DFT (r2SCAN) run on HfZrTa4Mo2C6 (space group Pm), +1.5% biaxial strain in the (010) plane finished: unit-cell parameter a = 5.496 Å, cell length b = 3.098 Å, length of lattice vector c = 10.60 Å, theoretical density = 11.75 g/cm3, mean NN distance = 2.204 Å, min. Ta–1NN distance = 2.168 Å
DFT (r2SCAN) run on Y5Cu4Ga (space group P4/mmm), at 1 GPa finished: unit-cell parameter a = 3.468 Å, length of lattice vector c = 17.38 Å, theoretical density = 6.103 g/cm3, mean NN distance = 2.996 Å, min. Y–1NN distance = 2.985 Å, longest Y bond length in the first coordination shell = 3.663 Å
DFT (r2SCAN) run on PdAu (space group R-3m) finished: unit-cell parameter a = 2.855 Å, length of lattice vector c = 13.80 Å, theoretical density = 15.51 g/cm3, mean NN distance = 2.830 Å
DFT (r2SCAN) run on Pd2AuBi4 (space group R-3m), 3 GPa finished: unit-cell parameter a = 4.556 Å, length of lattice vector c = 28.41 Å, theoretical density = 12.15 g/cm3, mean NN distance = 2.826 Å, min. Pd–1NN distance = 2.762 Å, longest Pd bond length in the first coordination shell = 2.994 Å
hybrid DFT (HSE06) run on Cd5Hg2STe6 (space group Cm), -1.2% biaxial strain parallel to (001) finished: unit-cell parameter a = 14.98 Å, cell length b = 4.525 Å, length of lattice vector c = 13.89 Å, theoretical density = 6.245 g/cm3, mean NN distance = 2.751 Å, min. Te–1NN distance = 2.813 Å
DFT (PBEsol) run on TlF, free-standing 2D crystal finished: unit-cell parameter a = 5.202 Å, cell length b = 5.207 Å, mean NN distance = 2.435 Å, vertical distance between the top and bottom atoms = 3.141 Å
DFT (r2SCAN) run on BaSrRh2O6 (space group P3m1), +1.2% biaxial strain in the (0001) plane finished: unit-cell parameter a = 5.739 Å, length of lattice vector c = 5.021 Å, theoretical density = 6.107 g/cm3, mean NN distance = 2.137 Å, min. Rh–1NN distance = 1.997 Å, longest Rh bond length in the first coordination shell = 2.024 Å
DFT (r2SCAN) run on TiNb4C4 (space group I4/m) finished: unit-cell parameter a = 7.019 Å, length of lattice vector c = 4.483 Å, theoretical density = 7.029 g/cm3, mean NN distance = 2.094 Å, min. C–1NN distance = 2.083 Å, longest C bond length in the first coordination shell = 2.325 Å
DFT (PBEsol) run on Sr2IrInO6 (space group C2/m) finished: unit-cell parameter a = 9.782 Å, cell length b = 5.650 Å, length of lattice vector c = 5.780 Å, theoretical density = 7.348 g/cm3, mean NN distance = 2.087 Å, lattice angle β of the conventional cell = 125.1 degrees
HSE06+D3 run on C5H9NO6S (space group P-1), uniaxially strained by -1.5% along [001] finished: unit-cell parameter a = 5.666 Å, cell length b = 8.931 Å, length of lattice vector c = 9.476 Å, theoretical density = 1.651 g/cm3, mean NN distance = 1.135 Å, min. H–1NN distance = 1.016 Å [experimental value: C5H9NO6S (P-1): a = 5.666, b = 9.015, c = 9.775 Å (295 K, X-ray diffraction, on the paper's own axes)]
DFT (r2SCAN) run on CoPd3Au2Sn8 (space group Pm) finished: unit-cell parameter a = 7.501 Å, cell length b = 4.311 Å, length of lattice vector c = 9.531 Å, theoretical density = 9.607 g/cm3, mean NN distance = 2.691 Å, lattice angle β of the conventional cell = 105.1 degrees
r²SCAN+D3(BJ) run on C12H8N2Te4 (space group P-1) finished: unit-cell parameter a = 3.460 Å, cell length b = 9.155 Å, length of lattice vector c = 10.80 Å, theoretical density = 3.425 g/cm3, mean NN distance = 1.346 Å, min. Te–1NN distance = 1.710 Å
DFT (r2SCAN) run on TaNb2VN4 (space group Pmm2) finished: unit-cell parameter a = 2.909 Å, cell length b = 5.654 Å, length of lattice vector c = 5.020 Å, theoretical density = 9.526 g/cm3, mean NN distance = 2.172 Å, min. Ta–1NN distance = 2.161 Å
DFT (PBEsol) run on CeCoSi (space group P4/nmm) finished: unit-cell parameter a = 3.951 Å, length of lattice vector c = 6.685 Å, theoretical density = 7.229 g/cm3, mean NN distance = 2.519 Å [experimental value: a = 4.054, c = 6.978 Å (tetragonal CeFeSi type, powder X-ray diffraction)]
DFT (r2SCAN) run on Na2LiCa6N3Se3 (space group C2/m) finished: unit-cell parameter a = 11.05 Å, cell length b = 6.746 Å, length of lattice vector c = 8.033 Å, theoretical density = 3.186 g/cm3, mean NN distance = 2.415 Å, lattice angle β of the conventional cell = 94.86 degrees
HSE06+D3 run on SnH4 (space group I-43m) (remark: doubtful: two programs disagree under rev-vdW-DF2) finished: unit-cell parameter a = 5.612 Å
DFT (r2SCAN) run on Sb4Te3 (space group R-3m) finished: unit-cell parameter a = 4.316 Å, length of lattice vector c = 43.40 Å, theoretical density = 6.190 g/cm3, mean NN distance = 3.009 Å, min. Sb–1NN distance = 2.922 Å, longest Sb bond length in the first coordination shell = 3.182 Å [experimental value: a = 4.26, c = 41.55 Å (laitakarite type)]
DFT (PBEsol) run on Pu3Al (space group P4mm) finished: unit-cell parameter a = 4.561 Å, theoretical density = 16.13 g/cm3, mean NN distance = 2.626 Å [experimental value: Pu3Al (SrPb3 type, P4/mmm): density = 13.45 g/cm³ (X-ray diffraction)]
DFT (r2SCAN) run on TaTi3Co12 (space group Immm), 3 GPa (remark: doubtful) finished: unit-cell parameter a = 4.965 Å, cell length b = 7.628 Å, length of lattice vector c = 9.936 Å, theoretical density = 9.107 g/cm3, mean NN distance = 2.469 Å, min. Ti–1NN distance = 2.461 Å
DFT (r2SCAN) run on TaTi3Si4C8 (space group R3m) finished: unit-cell parameter a = 3.188 Å, length of lattice vector c = 64.65 Å, theoretical density = 4.664 g/cm3, mean NN distance = 1.938 Å, min. Si–1NN distance = 1.894 Å, longest Si bond length in the first coordination shell = 1.941 Å
DFT (r2SCAN) run on MgCdZn2O4 (space group R3m), +2% biaxial strain parallel to (11-20) finished: unit-cell parameter a = 3.325 Å, length of lattice vector c = 33.64 Å, theoretical density = 5.231 g/cm3, mean NN distance = 2.003 Å, min. O–1NN distance = 1.958 Å, longest O bond length in the first coordination shell = 2.232 Å
DFT (PBEsol) run on B2 FeRh finished: unit-cell parameter a = 2.965 Å, theoretical density = 10.12 g/cm3, mean NN distance = 2.568 Å [experimental value: a = 2.998 Å (cP2)]
DFT (r2SCAN) run on InGa2P2Sb (space group Imm2), +1% biaxial strain parallel to (010) finished: unit-cell parameter a = 4.120 Å, cell length b = 12.34 Å, length of lattice vector c = 5.876 Å, theoretical density = 4.869 g/cm3, mean NN distance = 2.451 Å, min. Sb–1NN distance = 2.643 Å
DFT (r2SCAN) run on Pd6NiAl2 (space group Fmmm) finished: unit-cell parameter a = 4.024 Å, cell length b = 10.34 Å, length of lattice vector c = 12.14 Å, theoretical density = 9.874 g/cm3, mean NN distance = 2.537 Å
hybrid DFT (HSE06) run on LiSb3O4Cl2 (space group Amm2) finished: unit-cell parameter a = 5.282 Å, cell length b = 5.291 Å, length of lattice vector c = 11.82 Å, theoretical density = 5.096 g/cm3, mean NN distance = 2.313 Å
DFT (r2SCAN) run on Hf3Ni2Si3Ge (space group Cm) finished: unit-cell parameter a = 9.594 Å, cell length b = 3.943 Å, length of lattice vector c = 7.635 Å, theoretical density = 9.874 g/cm3, mean NN distance = 2.388 Å, lattice angle β of the conventional cell = 109.4 degrees
DFT (PBEsol) run on KNaTa2O6 (space group Amm2) finished: unit-cell parameter a = 7.937 Å, cell length b = 5.614 Å, length of lattice vector c = 5.614 Å, theoretical density = 6.903 g/cm3, mean NN distance = 2.140 Å, min. K–1NN distance = 2.803 Å
DFT (PBEsol) run on beta-BeO, -0.5% biaxial strain parallel to (001) finished: unit-cell parameter a = 4.591 Å, length of lattice vector c = 2.697 Å, theoretical density = 2.923 g/cm3, mean NN distance = 1.616 Å, min. Be–1NN distance = 1.616 Å, longest Be bond length in the first coordination shell = 1.667 Å [experimental value: unstrained BeO (rutile, P42/mnm): density = 2.69 g/cm³ (high-temperature form, above about 2050 C); unstrained BeO (β, P42/mnm): a = 4.75, c = 2.74 Å (high-temperature phase, prepared at 2100 C, X-ray diffraction)]
DFT (r2SCAN) run on Ba3Fe2CuO8 (space group Pmmm) finished: unit-cell parameter a = 3.947 Å, cell length b = 3.949 Å, length of lattice vector c = 11.76 Å, theoretical density = 6.479 g/cm3, mean NN distance = 2.127 Å, min. Fe–1NN distance = 1.974 Å
DFT (r2SCAN) run on Cs2HfF4Br2 (space group C2/m), +3% biaxial strain parallel to (001) (remark: doubtful: two programs disagree under PBEsol) finished: unit-cell parameter a = 14.85 Å, min. F–1NN distance = 1.974 Å, longest F bond length in the first coordination shell = 1.974 Å
DFT (r2SCAN) run on Na2ScCrO4 (space group P2/m) finished: unit-cell parameter a = 5.289 Å, cell length b = 3.081 Å, length of lattice vector c = 5.640 Å, theoretical density = 3.942 g/cm3, mean NN distance = 2.135 Å, lattice angle β of the conventional cell = 108.5 degrees
DFT (r2SCAN) run on Pb5SnZnTe7 (space group R3m) finished: unit-cell parameter a = 4.507 Å, length of lattice vector c = 80.15 Å, theoretical density = 7.467 g/cm3, mean NN distance = 3.062 Å